Computed values

With r2SCAN meta-GGA, we obtain for ZrSnF6 [Fm-3m, #225] an atomic volume of 21 Å^3/atom. As measured, ZrSnF6 (P2/c) has a volume of 13.83 Å³/atom (295 K, diffraction).
Calculations on Al2InN3 [I-4m2, #119] with DFT (PBEsol) yield an atomic volume of 12 Å^3/atom.
With CHGNet 0.3.0 (machine-learned potential), we obtain for CoB [Cmcm, #63] an atomic volume of 8 Å^3/atom. In the lab, CoB (Pnma) shows a volume of 7.86 Å³/atom (diffraction).
With DFT-LDA, we obtain for AlY2CaO [P4/mmm, #123] an atomic volume of 20 Å^3/atom.